Calculated properties

Q: What does GGA-PBEsol give for zinc-blende ZnSe (space group F-43m) (+2.25% shear strain between [110] and [001]) (remark: without LO-TO splitting)?
A: The top optical phonon is 212 cm-1.
Experiment gives unstrained ZnSe (zinc blende, F-43m) a highest zone-centre phonon of 205 cm⁻¹ (powder, 300 K, Raman scattering).

Q: What does PET-MAD-S 1.6 (machine-learned potential) give for Ge4SnSSe4 (space group R3m) (remark: without LO-TO splitting)?
A: The top optical phonon is 261 cm-1.

Task: estimate the HISS result for ilmenite zinc tin trioxide (uniaxial strain ε = +3.6% along [0001]) (remark: without LO-TO splitting).
Answer: top optical phonon 670 cm-1

Task: estimate the WC result for MgHgSe2 (space group P-4m2) (+3.6% (001) biaxial strain, out-of-plane dimension fixed) (remark: without LO-TO splitting).
Answer: top optical phonon 242 cm-1

Task: estimate the MACE-MPA-0 (machine-learned potential) result for MgCd2ZnSe4 (space group R3m) (remark: without LO-TO splitting).
Answer: top optical phonon 292 cm-1

Task: estimate the r2SCAN meta-GGA result for AgAuS2 (space group C2/m) (remark: without LO-TO splitting).
Answer: top optical phonon 330 cm-1

Q: What does HISS give for AuAg2Zn (space group P4/mmm) (remark: without LO-TO splitting)?
A: The top optical phonon is 170 cm-1.

Q: What does PET-OMat-S (machine-learned potential) give for ZrVAg (space group P4/nmm) (remark: without LO-TO splitting)?
A: The top optical phonon is 254 cm-1.

Task: estimate the PET-OMat-S (machine-learned potential) result for LaRhAs (space group I41md) (-2.25% (001) biaxial strain, out-of-plane dimension fixed) (remark: without LO-TO splitting).
Answer: top optical phonon 250 cm-1

Q: What does HSE06 hybrid DFT give for Nb2Al (space group I4/mmm) (remark: without LO-TO splitting)?
A: The top optical phonon is 305 cm-1.

Q: What does r2SCAN meta-GGA give for Cs2GaCl5 (space group I4mm) (fixed Cs2InCl5 cell) (remark: without LO-TO splitting)?
A: The top optical phonon is 342 cm-1.

Task: estimate the r2SCAN meta-GGA result for MgZn3S2Se2 (space group R3m) (uniaxial strain ε = -0.5% along [0001]) (remark: without LO-TO splitting).
Answer: top optical phonon 383 cm-1

Task: estimate the MACE-MPA-0 (machine-learned potential) result for Nb3Rh (space group Pm-3n) (remark: without LO-TO splitting).
Answer: top optical phonon 252 cm-1

Task: estimate the SevenNet-l3i5 (machine-learned potential) result for Ba4MgSe5 (space group R-3m) (remark: without LO-TO splitting).
Answer: top optical phonon 190 cm-1

Q: What does GGA-PBEsol give for MgCdZn2O4 (space group Pmm2) (remark: without LO-TO splitting)?
A: The top optical phonon is 546 cm-1.

Q: What does GGA-PBEsol give for GaAl2N3 (space group P4/nmm) ((110)-plane biaxial strain: +2.4%) (remark: without LO-TO splitting)?
A: The top optical phonon is 751 cm-1.

Q: What does MACE-MPA-0 (machine-learned potential) give for CdZn4S3Te2 (space group R3m) (remark: without LO-TO splitting)?
A: The top optical phonon is 286 cm-1.

Q: What does HSE06 hybrid DFT give for Zn2Cd4SeTe5 (space group P3m1) (+3% (0001) biaxial strain, out-of-plane dimension fixed) (remark: without LO-TO splitting)?
A: The top optical phonon is 207 cm-1.

Task: estimate the GGA-PBEsol result for GaAlAsSb (space group P3m1) (under 8 GPa pressure) (remark: without LO-TO splitting).
Answer: top optical phonon 376 cm-1

Q: What does AM05 give for ZnGa2Te4 (space group P-42m) (remark: without LO-TO splitting)?
A: The top optical phonon is 224 cm-1.

Q: What does HSE06 hybrid DFT give for MgNbSb (space group P4/nmm) (remark: without LO-TO splitting)?
A: The top optical phonon is 267 cm-1.

Task: estimate the SevenNet-0 (machine-learned potential) result for Cu5Ge (space group R32) (+2.4% biaxial strain in the (0001) plane, other dimensions held) (remark: without LO-TO splitting).
Answer: top optical phonon 215 cm-1

Q: What does GGA-PBEsol give for LaNi2Ge2 (space group I4/mmm) (remark: without LO-TO splitting)?
A: The top optical phonon is 244 cm-1.

Q: What does r2SCAN meta-GGA give for Ga2Al2BP5 (space group R3m) ((10-10)-plane biaxial strain: +1%) (remark: without LO-TO splitting)?
A: The top optical phonon is 698 cm-1.